NTi by LAK -> cell volume per atom 10 Å³ per atom [expt.: volume = 9.49 Å³/atom (diffraction)]
GeSb2Te4 in I-4m2, No. 119 by PBEsol -> cell volume per atom 31 Å³ per atom
wurtzite AgBr by GFN1-xTB (tight binding) -> cell volume per atom 32 Å³ per atom [expt.: AgBr (Fm-3m): volume = 24.04 Å³/atom (diffraction)]
rock-salt INa by PBE -> cell volume per atom 35 Å³ per atom [expt.: volume = 33.90 Å³/atom (diffraction)]
ordered Ba0.5Sr0.5TiO3 in Cm, No. 8 by rigid-ion Morse (force field) (remark: doubtful) -> cell volume per atom 12 Å³ per atom
Ga3P2As in Imm2 by GFN1-xTB (tight binding) -> cell volume per atom 23 Å³ per atom
GeHfN8Si4 in I-4, No. 82, +0.5% uniaxial strain parallel to [001] by GFN1-xTB (tight binding) -> cell volume per atom 11 Å³ per atom
TiCoNiSi6 in P3m1, +1% uniaxial strain along [11-20] by PET-OMat-S (machine-learned potential) -> cell volume per atom 14 Å³ per atom